crystal  symmetry  case  theory  remark  result  measured
BiGeTe3  R-3  -  QSGW  -  smallest direct gap from quasiparticle self-consistent GW 0.74 eV  -
TaV2C  Cmcm  -  r2SCAN  -  elongation of the Wulff polyhedron 1.02; flatness of the equilibrium crystal habit 1.14; proportion of the equilibrium particle surface occupied by the dominant facet type 18 %; weighted surface energy of the Wulff shape 3.15 J/m²; E_form (5 nm NP) -0.150 eV/atom; sphericity (Wulff construction) 0.96  -
BaSrTa2O7  Immm  -  r2SCAN  -  V/N 14 Å3/atom  volume = 14.35 Å³/atom (diffraction)
Ba4Nb2O9  P321  -  HSE06  -  magnetic moment 0.0 μB/atom  -
Ta2Co3Si (0001) surface  P63/mmc  -  r2SCAN  -  surface formation energy 2.7 J/m²  -
KSbSe2  P-1  -  r²SCAN+rVV10  -  heat of formation -0.8 eV/atom  -
Er4CuS3 (010) surface  Cmmm  -  r2SCAN  -  surface formation energy 0.8 J/m²  -
Ba3GeCl2  Immm  -  r²SCANh  -  heat of formation -1.8 eV/atom  -
AgAlSiSe4  I-4  (001) surface, another cut  r²SCAN+rVV10  may be polar  surface formation energy 0.7 J/m²  -
La3AgGeS7  P63  -  r²SCANh  -  theoretical Eg 2.9 eV  band gap = 2.5 eV (hexagonal)
Ag2BeGeSe4  I-4  -  DD-RSH-CAM with spin-orbit coupling  -  theoretical Eg 2.0 eV  -
Pd7Ag6  R-3m  -  r2SCAN  -  B0 131 GPa  -